Computed values

We ran r²SCAN on monoclinic V₅Se₂S₆ (C2/m, monoclinic) and found that its other spins edge below the valence band top is 0.32 eV and its other spins edge above the conduction band bottom is 0.16 eV. We ran r2SCAN+rVV10 on trigonal CuNb₂S₄ (P3m1, trigonal) and found that its net magnetic moment is 0.0 μB per atom. We ran r²SCAN on monoclinic FeAs₄ (C2/c, monoclinic) and found that its electron mass (at 5° from a) is 0.37 m_e, its electron mass (along b) is 0.92 m_e and its electron mass (at 5° from the normal to the ab plane) is 1.3 m_e. When MoPt3 (Pmmn) is calculated with r²SCAN, the electrons per atom (filled shells, Mo 4d) is 5.1, the band centre from the Fermi level (filled shells, Mo 4d) is -3.40 eV, the electrons per atom (filled shells, Pt 5d) is 8.9 and the band centre from the Fermi level (filled shells, Pt 5d) is -4.00 eV. We ran r²SCAN on monoclinic Co₆Zn₅Ge (P2/m, monoclinic) and found that its states at the Fermi level is 0.29 per eV per atom. We ran r²SCAN on hexagonal YPt₃Ga₂ (P6/mmm, hexagonal) and found that its mean Bader basin volume (Y) is 15.9 Å³, its mean Bader basin volume (Pt) is 21.6 Å³ and its mean Bader basin volume (Ga) is 12.3 Å³. We ran r²SCAN on IrF3 (Fd-3m) and found that its energy above hull is 26 meV/atom, its cohesive energy is 3.95 eV/atom, its density is 6.05 g/cm³ and its formation energy with spin-orbit coupling is -1.533 eV/atom. Measurements on Ir2F6 (R-3c) find a formation enthalpy of -1013 kJ/mol (0 K). We ran r²SCAN on HfSn2 (Fddd) and found that its reflectance (450 nm) is 54 %, its reflectance (550 nm) is 55 %, its reflectance (633 nm) is 54 % and its reflectance (650 nm) is 54 %. When monoclinic NbWSe₅ (P2₁/m, monoclinic) is calculated with r2SCAN+rVV10, the formation energy is -0.7 eV per atom. When orthorhombic Ca₃Zn₄Si₄ (Immm, orthorhombic) is calculated with r²SCAN, the mean Bader charge (Ca) is 1.35 e, the mean Bader charge (Zn) is 0.02 e and the mean Bader charge (Si) is -1.03 e. When rhombohedral K₄RuH₆ (R3̄c, rhombohedral) is calculated with r²SCAN, the electron density of states mass is 0.56 m_e, the effective density of conduction states at 300 K is 1e+19 per cm³, the distance to the next conduction band is 0.73 eV, the hole mass is 5.7 m_e, the hole density of states mass is 9.9 m_e and the effective density of valence states at 300 K is 7.8e+20 per cm³. We ran r²SCAN on tetragonal Rh₃AuAl₄ (P4/mmm, tetragonal) and found that its width of hyperbolic range is 0.00 eV and its mean interband ε2 from 800 to 2500 nm is 32.